Within PBE, fluorite H2Hf in Fm-3m, cubic (remark: doubtful: the cell is unstable against strain in DFT) is found to have a C11 of 99.18 GPa, a C12 of 174.0 GPa and a C44 of -33.49 GPa. Within PBE, Al2Cu in I4/mmm, tetragonal (+1% axial strain in the [100] direction) is found to have an average volume per atom of 14.8 A^3/atom. In the lab, unstrained Al2Cu (I4/mcm) shows a volume of 14.96 Å³/atom (diffraction).